Calculated properties

According to GGA-PBEsol, AlGaS2Te (space group Cc) has an isotropic shear modulus μ (Hill approximation) of 19.84 GPa, an E_VRH of 48.01 GPa, a highest Γ-point phonon frequency of the simulation cell of 442.4 cm-1, a ΔH_mix relative to Ga2S2Te (I41md) and Al2S2Te (I41md) of 0.733 meV atom⁻¹, an isotropic Poisson ratio (VRH) of 0.210 and a longitudinal acoustic velocity (polycrystalline average) of 3.759 km/s. According to GGA-PBEsol, MgO (space group R-3m) has a lowest q = 0 optical phonon frequency ν_opt (minus sign if imaginary) of 58.06 cm-1, an orientation-averaged phonon thermal conductivity at 300 K of 19.20 W/m·K, a κ_lat ⊥ c at 300 K of 21.64 W/m·K, a κL along the c axis at 300 K of 14.32 W/m·K and a directionally averaged lattice thermal conductivity at 300 K without isotope scattering of 20.86 W/m·K. Measurements on MgO (Fm-3m) find a thermal conductivity of 36 W/(m K) (approximate value) and a thermal conductivity of 34.3 W/(m K) (ceramic, 293 K, 3-7% porosity). Measurements on MgO (cubic, Fm-3m) find a thermal conductivity of 37.7 W/(m K) (311 K). At the r²SCAN level, Ti2H (space group C2/m) shows an enthalpy of formation of -0.2 eV per atom. According to GGA-PBEsol, SnSi2Ge3 (space group Cm) has an enthalpy of formation of 0.0 eV per atom. At the PET-OMat-S (machine-learned potential) level, Ti3Cu (space group Immm) shows an isotropic shear modulus μ (Hill approximation) of 25.55 GPa, an E_VRH of 70.94 GPa, an isotropic Poisson ratio (VRH) of 0.388, a longitudinal acoustic velocity (polycrystalline average) of 5.068 km/s, a vt (polycrystal) of 2.166 km/s and a ΘD (elastic) of 290.5 K. According to GGA-PBEsol, wurtzite gallium monophosphide (space group P63mc) (under biaxial strain of +0.75% in the (10-10) plane) (remark: doubtful) has a mean clamped-ion dielectric constant of 10.46 and a n∞ (orientational average) of 3.235. Experimentally, unstrained GaP (F-43m) has an electronic permittivity of 9.11 and a refractive index of 3.31. At the DD-RSH-CAM level, Mg2CdZnSe4 (space group Amm2) shows a calculated smallest valence-to-conduction band gap at the same k-point of 3.197 eV. According to GGA-PBEsol, ZnPbP2 (space group P-4m2) has a lowest q = 0 optical phonon frequency ν_opt (minus sign if imaginary) of 62.65 cm-1. At the r²SCAN level, Mo3Pt (space group P2/m) shows a cell volume per atom of 16 Å3/atom. Experiment gives Mo3Pt (Pm-3n) a volume of 15.50 Å³/atom (diffraction). According to MACE-MPA-0 (machine-learned potential), NaTaO2 (space group P63/mmc) has an elastic stiffness coefficient c44 of 94.55 GPa, an isotropic Poisson ratio (VRH) of 0.242, a longitudinal acoustic velocity (polycrystalline average) of 5.926 km/s, a vt (polycrystal) of 3.459 km/s and a ΘD (elastic) of 514.0 K. At the GGA-PBEsol level, Sn4S5 (space group I4/m) (under biaxial strain of +2.4% in the (110) plane) shows a cell volume per atom of 24 Å3/atom. At the GGA-PBEsol level, Hf6NiGe2 (space group P-62m) (uniaxially strained by +1% along [0001]) shows a lowest q = 0 optical phonon frequency ν_opt (minus sign if imaginary) of 98.83 cm-1.